Calculated properties

With MACE-MPA-0 (machine-learned potential), we obtain for Al4Co6NbTa [I4/mmm] (-1.5% isotropic strain within the (001) plane) a strain energy Es of 4.949 meV atom⁻¹ and a mean biaxial stress (tension positive) of -4.259 GPa.
With r2SCAN meta-GGA, we obtain for Mg3HgS4 [P-43m] (+1% biaxial strain in the (110) plane) a ρ of 3.520 g/cm^3, a mean nearest-neighbour distance of 2.471 angstrom, a shortest bond length from S to its first coordination sphere of 2.456 angstrom, a largest S–ligand distance in the first coordination shell of 2.575 angstrom and an ε⊥ (normal to the (110) plane) of -0.917 %.
With GW (G₀W₀@r2SCAN), we obtain for La2Zr2O7 [C2/m] a theoretical smallest direct gap of 5.758 eV.
With DFT-LDA, we obtain for MnReIr10 [C2/m] (remark: doubtful: it includes the strain energy of another functional's geometry) an enthalpy of mixing ΔH_mix from the Cmmm end members MnIr5 and ReIr5 of -4.175 meV atom⁻¹.
With HSE06 hybrid DFT, we obtain for WV [Fd-3m] a volume of 14.4 Å³/atom.
With HSE06 hybrid DFT, we obtain for Zn6S2Te3Se [Cm] a theoretical smallest direct gap of 1.384 eV and a hole conductivity effective mass (directional harmonic mean) of 0.282 m0.
With PET-OMat-S+D3(BJ) (machine-learned potential), we obtain for rosiaite-type CaSb2O6 (-4.5% isotropic strain within the (0001) plane) a strain energy Es of 55.83 meV atom⁻¹ and a mean biaxial stress (tension positive) of -15.12 GPa.
With r2SCAN meta-GGA, we obtain for SnCdPbS3 [P3m1] a hole conductivity effective mass (directional harmonic mean) of 0.455 m0.
Calculations on TiSi4C5 [I-4] with PET-MAD-S 1.6 (machine-learned potential) yield a volume of 10.8 Å³/atom.
With PET-OMAD-S (machine-learned potential), we obtain for Nb2TaTi [Fm-3m] a G_VRH of 19.11 GPa, an E_Hill of 54.81 GPa, a second-order elastic constant C11 of 170.1 GPa, a second-order elastic constant C12 of 124.0 GPa, a second-order elastic constant C44 of 16.86 GPa and a ν (Hill average) of 0.434.
Calculations on Na3PS4 [Pmn21] (same cell size and shape as Ag3PS4) with HSE06 hybrid DFT yield a theoretical smallest direct gap of 3.667 eV. Experiment gives unstrained Na3PS4 (P-421c) a band gap of 4.05 eV (powder, UV-vis diffuse reflectance).
Calculations on Zn8Mg [I4/mmm] with DFT-LDA yield a near-Fermi-level density of states (DOS, window half-width ≈ 0.2 eV) of 0.270 states/eV per atom.
Calculations on Ga3NAs2 [P3m1] (under an applied pressure of 6 GPa) with WC yield a near-Fermi-level density of states (DOS, window half-width ≈ 0.2 eV) of 0.091 states/eV per atom.
Calculations on Ba2HfO4 [Pbam] with r2SCAN meta-GGA (remark: without LO-TO splitting) yield an ω_max(Γ) of 625 cm^-1.
Calculations on Li4S3OH4 [Pm] with r2SCAN meta-GGA yield a hole conductivity effective mass (directional harmonic mean) of 0.945 m0 and a maximum zone-centre phonon frequency ω_max of the modelled cell of 3719 cm^-1.
Calculations on Na2CdSiSe4 [I-42m] with N12 yield a lowest optical-branch frequency at the BZ center (negative for an imaginary mode) of 58.30 cm^-1, an average electronic part of the relative permittivity of 6.006, a n∞ (orientational average) of 2.451 and an optical anisotropy Δn (ne − no) of 0.335.
With PET-OMat-S (machine-learned potential), we obtain for WCr3Sb8 [P422] (-3.6% isotropic strain within the (110) plane) a volume of 19.6 Å³/atom.
With DFT (PBEsol), we obtain for MnNa2I5Br [I4mm] a volume of 35.9 Å³/atom.
With PBEsol+D3(BJ), we obtain for chalcopyrite MgGeSb2 (under an applied pressure of 1.5 GPa) (remark: without LO-TO splitting) an ω_max(Γ) of 286 cm^-1.
Calculations on Ir3SrB2 [P6/mmm] (same cell size and shape as BaIr3B2) with PET-OMat-S (machine-learned potential) yield a lowest optical-branch frequency at the BZ center (negative for an imaginary mode) of 75.06 cm^-1.
With HSE06+D3, we obtain for OF2 [I41/amd] a lowest optical-branch frequency at the BZ center (negative for an imaginary mode) of -31.50 cm^-1.
Calculations on CdLaAsO [P4/nmm] with r2SCAN meta-GGA yield an enthalpy of formation of -2.02 eV atom⁻¹.
With SevenNet-l3i5 (machine-learned potential), we obtain for Nb2LaCaO6 [R32] an enthalpy of formation of -2.73 eV atom⁻¹.
With r2SCAN meta-GGA, we obtain for GaMnV [I4mm] (ε = +1.5% along [001], all other strain components zero) a lowest optical-branch frequency at the BZ center (negative for an imaginary mode) of 188.6 cm^-1.
With evGW0@r2SCAN, we obtain for chalcopyrite CuAlSe2 [I-42d] a theoretical VBM–CBM gap of 2.04 eV. As measured, it has a band gap of 2.71 eV (chalcopyrite).
With r2SCAN meta-GGA, we obtain for SiGe [P-6m2] a volume of 21.4 Å³/atom.
Calculations on Sn2Ba [P-3m1] with HSE12s (remark: without LO-TO splitting) yield an ω_max(Γ) of 161 cm^-1.
With r2SCAN meta-GGA, we obtain for CuRu4Nb3 [I4/mmm] (-3.6% (001) biaxial strain, out-of-plane dimension fixed) a near-Fermi-level density of states (DOS, window half-width ≈ 0.2 eV) of 0.293 states/eV per atom, a strain energy Es of 73.82 meV atom⁻¹ and a mean biaxial stress (tension positive) of -23.68 GPa.
Calculations on Al2NP [P3m1] (under an applied pressure of 7.5 GPa) with r2SCANh yield a volume of 14.1 Å³/atom.
Calculations on Zr3C2 [R-3c] with DFT (PBEsol) yield a second-order elastic constant C33 of 337.5 GPa, a second-order elastic constant C44 of 96.55 GPa, a ν (Hill average) of 0.305, a polycrystalline P-wave velocity of 6.714 km s⁻¹, a polycrystalline transverse sound velocity of 3.557 km s⁻¹ and an elastic Debye temperature θD of 479.2 K.
With M06-SX, we obtain for Bi2Te3-type In2Te3 (ε_[11-20] = +4.5%, uniaxial) a near-Fermi-level density of states (DOS, window half-width ≈ 0.2 eV) of 0.163 states/eV per atom.
Calculations on AlPt3 [Pm-3m] (-1.6% isotropic strain within the (110) plane) with MEAM (force field) yield a volume of 14.3 Å³/atom.